Calculated properties

Task: estimate the r2SCAN+D3(BJ) result for rhombohedral Bi3InS6 [#160] (+4.5% biaxial strain in the (0001) plane).
Answer: average volume per atom 26.1 Å^3/atom

Task: estimate the HSE result for rhombohedral Mo2W5 [#166] (remark: doubtful: it includes the strain energy of another functional's geometry).
Answer: ΔHf 0.00 eV atom⁻¹

Q: What does r²SCAN give for hexagonal CaBi [#194] (+1.6% biaxial strain in the (0001) plane, other dimensions held)?
A: The near-Fermi-level density of states (DOS, window half-width ≈ 0.2 eV) is 0.341 states/eV per atom, the mean magnitude of the group velocity on the Fermi surface is 7.575 10⁵ m/s and the average in-plane stress (σxx + σyy)/2 (tensile > 0) is 1.308 GPa.

Task: estimate the WC result for hexagonal W2Mo3C5 [#187] (remark: doubtful: it includes the strain energy of another functional's geometry).
Answer: ΔHf -0.25 eV atom⁻¹

Q: What does HSE give for hexagonal SrPt3Al2 [#191]?
A: The average volume per atom is 18.2 Å^3/atom.
Measurements on SrPt3Al2 (P6/mmm) find a volume of 18.02 Å³/atom (293 K, diffraction).

Task: estimate the r²SCAN result for cubic GaNbO4 [#216] (+1.5% uniaxial strain along [110]).
Answer: E(ε) − E(0) 0.942 meV per atom and uniaxial stress (tension positive) 0.816 GPa

Task: estimate the AM05 result for cubic V3Fe [#223].
Answer: average volume per atom 12.1 Å^3/atom

Task: estimate the r2SCAN+D3(BJ)+SOC result for tetragonal O [#136].
Answer: highest spin magnetic moment among all atomic sites 0.829 μ_B and magnitude of the largest atomic orbital magnetic moment 0.001 μ_B

Task: estimate the GGA-PBEsol result for monoclinic MgCd5S6 [#8] (-1.2% biaxial strain in the (010) plane).
Answer: lowest Γ-point phonon frequency excluding acoustic modes (imaginary reported as negative) 41.19 cm^-1, mean electronic dielectric constant ε∞ 5.862 and directionally averaged long-wavelength refractive index 2.421

Q: What does r²SCAN give for La2Cu2SbP [P-6m2] (on the lattice of La2Pt2SbP)?
A: The near-Fermi-level density of states (DOS, window half-width ≈ 0.2 eV) is 0.886 states/eV per atom, the free-carrier plasma energy averaged over all directions is 3.150 eV, the intraband plasma energy for polarisation parallel to the basal plane is 3.535 eV, the c-axis Drude plasma frequency is 2.183 eV, the orientation-averaged ρλ product is 15.78 10⁻¹⁶ Ω m² and the basal-plane resistivity scaling figure of merit (ρ0λ) is 13.36 10⁻¹⁶ Ω m².

Q: What does TM give for BaCuGe3 [I4mm]?
A: The ΔHf is -0.43 eV atom⁻¹.

Task: estimate the PET-MAD-S 1.6 (machine-learned potential) result for tetragonal LaMgPd2Zn [#119].
Answer: ΔHf -0.70 eV atom⁻¹

Q: What does r²SCAN give for Hf2ZrN4 [C2/m]?
A: The avg. distance from Hf to its 6 NNs is 2.211 Å and the avg. distance from Zr to its 6 NNs is 2.229 Å.

Task: estimate the GGA-PBEsol result for tetragonal MgCu2GeTe4 [#121].
Answer: elastic tensor component C44 25.98 GPa, largest normal-mode wavenumber at the simulation cell's Brillouin-zone center 258.8 cm^-1, Poisson's ratio from the Hill-averaged bulk and shear moduli 0.332, polycrystalline longitudinal sound velocity 3.765 km s⁻¹, speed of sound (shear waves, polycrystal) 1.889 km s⁻¹ and Debye characteristic temperature from elastic data 208.1 K

Q: What does PBEsol+DMFT give for orthorhombic Ti2GaGe3 [#38] (+2.4% biaxial strain in the (001) plane, other dimensions held)?
A: The highest long-lived on-site d-electron moment in the paramagnetic (PM) phase is 0.104 μ_B, the maximum instantaneous local moment of a d shell is 1.641 μ_B and the quasiparticle mass enhancement is 1.140.

Task: estimate the GGA-PBEsol result for hexagonal Y3Pt2NiGa3 [#189].
Answer: ΔHf -0.96 eV atom⁻¹

Q: What does HSE give for HfZrCTe [P-6m2]?
A: The average volume per atom is 17.7 Å^3/atom.

Task: estimate the r²SCAN result for LiZn2GaSe4 [I-42m].
Answer: average volume per atom 22.9 Å^3/atom

Task: estimate the HISS result for monoclinic Pb6SSe5 [#12] (-0.5% biaxial strain in the (100) plane).
Answer: calculated bandgap 0.81 eV

Q: What does vdW-DF2 give for tetragonal MoGeSi [#123]?
A: The elastic tensor component C33 is 283.8 GPa, the elastic tensor component C44 is 125.6 GPa, the Poisson's ratio from the Hill-averaged bulk and shear moduli is 0.152, the polycrystalline longitudinal sound velocity is 6.468 km s⁻¹, the speed of sound (shear waves, polycrystal) is 4.145 km s⁻¹ and the Debye characteristic temperature from elastic data is 541.5 K.

Task: estimate the r²SCAN result for trigonal ZrGe2O6 [#162].
Answer: direction-averaged hole mass mh (harmonic mean) 1.921 m0, isotropic shear modulus μ (Hill approximation) 126.0 GPa, Young's modulus (Voigt–Reuss–Hill average) 320.7 GPa, elastic tensor component C11 423.3 GPa and elastic tensor component C12 169.4 GPa

Task: estimate the HSE06+BSE result for Rb4HClBr2 [P2/m] (-2% uniaxial strain along [001]).
Answer: ground-state direct-exciton binding energy 1.392 eV, optical gap (lowest bright exciton) 3.330 eV and n(589 nm) with excitonic effects 1.844

Task: estimate the r2SCAN+D3(BJ) result for Hf2ZrS4Te2 [P3m1] (at 2 GPa).
Answer: unit-cell edge length a 3.701 Å, lattice constant c 18.02 Å, calculated density 6.462 g/cm3, mean nearest-neighbour (NN) spacing 2.609 Å, shortest center-to-vertex distance in the S coordination polyhedron 2.512 Å and longest S–neighbour distance in the first coordination sphere 2.554 Å

Q: What does TM give for ZrNbMo2N4 [Pmm2]?
A: The near-Fermi-level density of states (DOS, window half-width ≈ 0.2 eV) is 0.283 states/eV per atom.

Task: estimate the r2SCAN+rVV10 result for cubic spinel CdV2O4 (remark: not the ground state).
Answer: highest spin magnetic moment among all atomic sites 1.657 μ_B
In the lab, CdV2O4 (I41/amd) shows an ordered moment of 1.19 μB (powder, for V).

Q: What does MACE-MPA-0 (machine-learned potential) give for trigonal In3Al3N2As4 [#156] (remark: without LO-TO splitting)?
A: The highest phonon wavenumber at q = 0 (without LO–TO splitting) is 675 cm^-1.

Q: What does SevenNet-0 (machine-learned potential) give for tetragonal Hf4PtCu [#123]?
A: The average volume per atom is 19.4 Å^3/atom.

Task: estimate the GGA-PBEsol result for Sr2Sn [Fm-3m].
Answer: average volume per atom 41.4 Å^3/atom
Experimentally, Sr2Sn (Pnma) has a volume of 37.95 Å³/atom (diffraction).

Task: estimate the r2SCAN+SOC result for tetragonal WNb2Mo3 [#123].
Answer: ΔHf -0.10 eV atom⁻¹

Q: What does LDA give for cubic TaW [#227]?
A: The near-Fermi-level density of states (DOS, window half-width ≈ 0.2 eV) is 0.661 states/eV per atom and the mean magnitude of the group velocity on the Fermi surface is 7.216 10⁵ m/s.

Q: What does r²SCAN give for Zn4SSe2Te [I-42m]?
A: The lowest Γ-point phonon frequency excluding acoustic modes (imaginary reported as negative) is 70.56 cm^-1, the lattice thermal conductivity (κxx + κyy + κzz)/3 at 300 K is 12.31 W m⁻¹ K⁻¹, the lattice thermal conductivity perpendicular to the c axis at 300 K is 12.27 W m⁻¹ K⁻¹, the c-axis component of the lattice thermal conductivity tensor at 300 K is 12.39 W m⁻¹ K⁻¹ and the isotopically pure lattice thermal conductivity κ_pure at 300 K, averaged over x, y and z is 12.88 W m⁻¹ K⁻¹.

Task: estimate the PET-OMat-S (machine-learned potential) result for chalcopyrite AgGaTe2.
Answer: ΔHf -0.29 eV atom⁻¹
Measurements on AgGaTe2 (I-42d) find a formation enthalpy of -119.6 kJ/mol (298 K, EMF).